Computed values

SevenNet-0 (machine-learned potential) predicts that tetragonal Hf2N2O [I4/mmm, tetragonal] has a volume of 17.4 Å³ per atom.
EAM (force field) predicts that WMo [Cmmm] (-1% biaxial strain in the (100) plane) has an energy relative to the unstrained cell of 5.317 meV/atom and a mean in-plane stress, positive in tension of -5.427 GPa.
PBE+U gives orthorhombic Pb2NiGe2O7 [P21212, orthorhombic] a lattice constant a of 8.209 Å, a lattice constant b of 8.509 Å and a lattice constant c of 5.445 Å.
DFT (PBEsol) gives orthorhombic TiWO5 [Pmn21, orthorhombic] a lattice constant a of 3.792 Å, a lattice constant b of 3.852 Å, a lattice constant c of 12.56 Å, a density of 5.644 g/cm³, a mean distance to the nearest neighbour of 1.814 Å and a shortest distance from O to its first shell of neighbours of 1.705 Å.
In experiments on unstrained CdS (hexagonal (greenockite)), the band gap is 2.42 eV (direct). HSE06@PBE predicts that hexagonal cadmium(II) sulfide [P63/mmc, hexagonal] (+1% axial strain in the [11-20] direction) has a calculated band gap of 1.62 eV.
hybrid DFT (HSE06) gives tetragonal Sn2ZrTiO6 [P4mm, tetragonal] a calculated smallest direct gap of 2.816 eV.
As measured, PbZrO3 (Amm2) has a volume of 14.36 Å³/atom (diffraction). DFT (r2SCAN) gives orthorhombic lead zirconium oxide [Amm2, orthorhombic] a volume of 14.7 Å³ per atom.
DFT (PBE) gives AlB2-type yttrium diboride [P6/mmm, hexagonal] (biaxially strained by +2% in the (0001) plane, cell otherwise fixed) a density of states within about 0.2 eV of the Fermi level of 0.318 states/eV per atom, a mean Fermi velocity of 6.022 10⁵ m/s, an energy relative to the unstrained cell of 11.85 meV/atom and a mean in-plane stress, positive in tension of 7.749 GPa.
r2SCAN+rVV10 predicts that trigonal GeSi3C3Sn [P3m1, trigonal] (under an applied pressure of 4.5 GPa) has a calculated band gap of 0.00 eV.
DFT (PBE) gives PdNiZnAg [Cm] a density of 9.658 g/cm³, a mean distance to the nearest neighbour of 2.663 Å, a lattice constant a of 8.831 Å, a lattice constant b of 2.825 Å, a lattice constant c of 4.755 Å and a β of the conventional cell of 101.2 °.
DFT (PBEsol) gives orthorhombic LaBi2 [Cmce, orthorhombic] a volume of 31.8 Å³ per atom.
DFT (PBE) predicts that monoclinic Lu2TaNbO8 [P2, monoclinic] (biaxial ε∥ = +1.2%, (010) plane) has a lattice constant a of 5.150 Å, a lattice constant b of 5.409 Å, a lattice constant c of 5.328 Å, a density of 8.454 g/cm³, a mean distance to the nearest neighbour of 1.984 Å and a shortest distance from Nb to its first shell of neighbours of 1.868 Å.
WC gives trigonal Hg3S2Se [P-3m1, trigonal] (in the Pb3S2Se lattice) a density of states within about 0.2 eV of the Fermi level of 0.556 states/eV per atom.
PET-OMat-S+D3(BJ) (machine-learned potential) gives AuI [P42/ncm] (+4.5% biaxial strain in the (001) plane, other dimensions held) an energy relative to the unstrained cell of 10.81 meV/atom and a mean in-plane stress, positive in tension of 1.073 GPa.
PET-OMAD-S (machine-learned potential) predicts that rhombohedral Ga3In2P5 [R3m, rhombohedral] has an elastic Debye temperature of 335.4 K.
DFT-LDA gives hexagonal Fe3Ge2 [P-6m2, hexagonal] an elastic constant C12 of 151.1 GPa, an elastic constant C13 of 83.55 GPa, an elastic constant C33 of 366.4 GPa, an elastic constant C44 of 71.22 GPa, a Poisson's ratio (Hill average) of 0.299 and a longitudinal speed of sound in a polycrystal of 5.894 km/s.
Experiment gives Mo0.5W0.5Se2 (monolayer, P63/mmc) an optical gap of 1.57 eV (monolayer, 300 K, photoluminescence). HSE06@PBE gives hexagonal WMoSe4 [P-6m2, hexagonal] (biaxial ε∥ = -3.6%, (0001) plane) (remark: doubtful: the step to a band edge, which was taken from another method's bands, may not hold here) a calculated band gap of 1.33 eV.
hybrid DFT (HSE06) predicts that trigonal Ge5Si3 [P3m1, trigonal] (under an applied pressure of 4 GPa) has a calculated smallest direct gap of 1.083 eV.
DFT (PBEsol) predicts that monoclinic SnSi7 [Cm, monoclinic] has an energy of formation of 0.08 eV per atom.
DFT (r2SCAN) gives VFe2Al [Fm-3m] a volume of 11.3 Å³ per atom.
HSE06@PBE predicts that trigonal Mo2SeTe3 [P3m1, trigonal] (biaxial ε∥ = -2.25%, (0001) plane) has a calculated band gap of 0.95 eV.
DFT (PBEsol) gives orthorhombic Ba2YGaS5 [Cmc21, orthorhombic] (biaxial ε∥ = -1%, (010) plane) a volume of 25.2 Å³ per atom.
DFT (PBEsol) gives orthorhombic PtAgCuIn [Pmmm, orthorhombic] an energy of formation of -0.18 eV per atom.
DFT (PBEsol) gives hexagonal AgAu4Al [P-6m2, hexagonal] a density of 15.13 g/cm³, a mean distance to the nearest neighbour of 2.684 Å, a lattice constant a of 4.570 Å, a lattice constant c of 5.599 Å and a mean distance from the Al site to its 11 nearest neighbours of 2.854 Å.